How well do first-principles methods describe La2Br5 (P21/m)?

Volume
- calculated, r2SCAN+rVV10: 32.01 Å³/atom
- experiment: 32.13 Å³/atom (diffraction)